Calculated properties

r2SCAN meta-GGA gives CdZn6Te7 (R3m, no. 160) a modulus of rigidity (Hill average) of 22.82 GPa, a polycrystalline Young's modulus (Hill) of 59.07 GPa, an elastic tensor component C11 of 82.68 GPa, an elastic tensor component C12 of 32.00 GPa and an elastic tensor component C13 of 27.61 GPa.
GGA-PBEsol predicts that ordered CsCaSb0.25P0.25As0.5 (I4mm, no. 107) has a static dielectric constant ε0 of 13.3.
HSE06 hybrid DFT predicts that Mg2AgInSe4 (I-42m, no. 121) has a lowest zone-center optical phonon frequency (negative if imaginary) of 49.35 cm⁻¹.
r2SCAN meta-GGA gives Au2TiAl (P4/mmm) a direction-averaged ρλ of 10.21 10⁻¹⁶ Ω m², a ρ0λ within the basal plane of 9.348 10⁻¹⁶ Ω m² and a ρ0λ along c of 12.50 10⁻¹⁶ Ω m².
WC gives Na3Li2InO4 (C2, no. 5) a heat of formation of -1.49 eV atom⁻¹.
GGA-PBEsol gives Hf2MoPt (Fm-3m, no. 225) an electron-phonon coupling constant λ of 0.137 and an electron MFP at 300 K of 18.95 nm.
BLYP predicts that ilmenite CoTiO3 (remark: doubtful: it includes the strain energy of another functional's geometry) has a heat of formation of -2.28 eV atom⁻¹. As measured, it has a formation enthalpy of -1208 kJ/mol (298 K, Kubaschewski's thermochemical tables).
rVV10 gives ordered TiSi0.5Ge0.5O4 (I-4m2, no. 119) a theoretical electronic band gap of 2.55 eV.
DD-r2SCANH gives wurtzite ZnO (P63mc) (+1.6% biaxial strain in the (10-10) plane) a theoretical lowest direct bandgap of 2.605 eV. In the lab, unstrained ZnO (P63mc) shows a band gap of 3.2 eV (300 K).
r2SCAN+D3(BJ) gives Sr2SiF8 (C2/m, no. 12) a static dielectric constant ε0 of 5.8.
LDA (VWN) gives Fe3Ga (Immm) (+2% uniaxial strain along [010], other dimensions held) a DOS near EF (about ±0.2 eV) of 0.773 states/eV per atom, a ⟨vF⟩ of 2.979 10⁵ m/s, a spin polarisation of the electronic states near the Fermi level of -28.99 % and a maximum spin magnetic moment on a single atom of 2.305 Bohr magnetons. Experiment gives unstrained Fe3Ga (Fm-3m) an ordered moment of 2.18 μB (for Fe, 298 K, site D).
HSE06 hybrid DFT predicts that Sr2Ag2AsPO8 (Amm2, no. 38) (+2% uniaxial strain along [010], other dimensions held) has a theoretical electronic band gap of 3.36 eV.
EV93 gives CsCdBiCl6 (P312) (remark: doubtful) a me* of 1.47 m0.
GGA-PBEsol predicts that MgY2 (P4/mmm, no. 123) has a V/N of 28.1 Å³/atom.
HSE06 hybrid DFT gives FeIn2Si (P6_3/mmc, no. 194) (remark: doubtful: it relaxed to a cell whose proportions differ from the given one's by over 8%) a V/N of 20.4 Å³/atom.
GGA-PBEsol gives NaAlSnPbO6 (R3, no. 146) a V/N of 11.8 Å³/atom.
LDA (VWN) gives ordered Bi2Te2Se0.5S0.5 (P2/m, no. 10) (remark: doubtful: the gap is so narrow that the bands may be inverted) a me* of 0.07 m0.
r2SCAN meta-GGA predicts that Mg3RhGa2 (Immm, no. 71) has an a-axis lattice constant of 3.265 angstrom, a b of 4.369 angstrom, a cell length c of 15.02 angstrom, a theoretical density of 4.888 g/cm3, an average distance from each atom to its closest neighbor of 2.646 angstrom and a min. Rh–1NN distance of 2.524 angstrom.
HSE06+D3(BJ) predicts that MgIn2SnO6 (P-3m1) has a theoretical electronic band gap of 1.44 eV.
r2SCAN0 predicts that In2GaPAs2 (Imm2, no. 44) has a theoretical electronic band gap of 1.61 eV.
r2SCAN+D3(BJ)-ATM predicts that BeMg2O3 (Imm2, no. 44) has a lowest zone-center optical phonon frequency (negative if imaginary) of 214.2 cm⁻¹, an average high-frequency dielectric constant of 2.904 and a static refractive index n(0) averaged over directions of 1.704.
DFT-LDA gives MgCaO2 (Pmmn, no. 59) a theoretical electronic band gap of 4.37 eV.
DD-RSH-CAM predicts that ordered Sc0.5Al0.5N (R3m, no. 160) (+1% biaxial strain in the (0001) plane) has a theoretical electronic band gap of 4.66 eV.
r2SCAN+rVV10 predicts that Pb3Te4 (R-3m, no. 166) has a theoretical density of 7.915 g/cm3, an average distance from each atom to its closest neighbor of 3.131 angstrom, an a-axis lattice constant of 4.457 angstrom, a cell length c of 41.41 angstrom and a mean Pb-site bond distance (CN = 6) of 3.190 angstrom.